Bi5SbSeTe8 (#8) was studied in MACE-MPA-0+D3(BJ) (machine-learned potential) (remark: without LO-TO splitting), where its highest zone-center phonon equals 164 cm-1.
Within HSE06@PBE, SnZr3O4F6 (Fm-3m) is found to have a calculated band gap of 3.44 eV.
A free-standing 2D crystal of 3R-MoS2 (#160) (2 layers) was studied in RPBE (remark: doubtful), where its ionization potential equals 5.27 eV. Measurements on MoS2 (2H monolayer, P63/mmc) find an ionisation energy of 6.02 eV (monolayer, UPS).
Within GGA-PBE, SnSi2Ge3 (#44) (remark: doubtful: the gap is so narrow that the bands may be inverted) is found to have an electron effective mass of 0.27 m_e.
Ga4AlP5 (#82) was studied in PBE+D3, where its hole mass (harmonic mean over directions) equals 0.230 m_e.
Within LAK, a (11-20) slab of CdHgTe2 (about 9 Å thick ({110} on the underlying cubic axes)) is found to have a calculated band gap of 1.27 eV.
Cd4SSeTe2 (#160) was studied in Stillinger-Weber (force field), where its elastic constant C44 equals 23.65 GPa, its Poisson's ratio (Hill average) equals 0.278, its longitudinal speed of sound in a polycrystal equals 3.798 km/s, its transverse speed of sound in a polycrystal equals 2.106 km/s and its elastic Debye temperature equals 225.0 K.
Within GGA-PBE, the (001) surface of K3Cl2Br (#71) (13.8 Å film) is found to have an ionization potential of 5.64 eV.
Within r²SCAN, Mg3ZnIn2 (#189) is found to have a formation energy of -0.04 eV/atom.
The (100) surface of Sr2HfTiO6 (#87) (11.2 Å film) was studied in GGA-PBEsol, where its electron affinity equals 3.17 eV.
Within DFT-LDA, the Sb_As⁰ defect in Al2AsSb (#160) (28-atom cell) is found to have a calculated widest gap near the Fermi level of 0.516 eV and a calculated gap between filled and empty levels of 0.516 eV.
Within GGA-PBEsol, the (010) surface of HfZrS4 (#11) (7.5 Å film) is found to have an ionization potential of 5.60 eV.